First-principles data

tetragonal Co2 Ga1 Mn1 (P4/mmm, No. 123), started as P4/mmm (form 2); GGA-PBEsol; calculated band gap: 0.00 eV [experimental value: Co2 Ga1 Mn1 (Fm-3m): band gap = 0 eV (a metal, no gap)]
CsMnFeCl6 (P-31m); r²SCAN (remark: doubtful: the run may have ended in a false, metastable or unconverged electronic or spin state); calculated band gap: 0.00 eV
tetragonal Ge4 N8 Si1 Sn1 (I-4, No. 82); PET-OMat-S (machine-learned potential); VRH shear modulus G: 85.29 GPa; Hill-averaged Young's modulus: 220.6 GPa; elastic constant C11: 246.7 GPa; elastic constant C12: 143.2 GPa; elastic constant C13: 142.1 GPa; elastic constant C33: 253.3 GPa
Cu5NiAl6 (Cmmm); PET-OMat-S (machine-learned potential); average volume per atom: 13.0 Å^3/atom